scheelite-type CaMoO4 (space group I41/a), K substituting for Ca, 1 in 4 by r2SCAN => calculated widest gap near the Fermi level 3.788 eV, calculated gap between filled and empty levels 0.000 eV [experiment: undoped CaMoO4 (I41/a): band gap = 3.87 eV (powder, optical band gap)]
Cd2Hg3Se2Te3 (space group Cm), neutral Se-on-Te antisite (next to 1 Cd and 3 Hg), 30-atom cell by CAM-B3LYP => calculated widest gap near the Fermi level 2.357 eV, calculated gap between filled and empty levels 2.357 eV
MgB<sub>7</sub> (space group C2/m) by DD-r2SCANH => calculated widest gap near the Fermi level 2.293 eV, calculated gap between filled and empty levels 2.293 eV [experiment: MgB7 (Imma): band gap = 1.9 eV (single crystal, UV-vis spectroscopy)]
Ga<sub>3</sub>As<sub>2</sub>Sb (space group P2<sub>1</sub>) by HSEsol+SOC => calculated widest gap near the Fermi level 0.759 eV, calculated gap between filled and empty levels 0.759 eV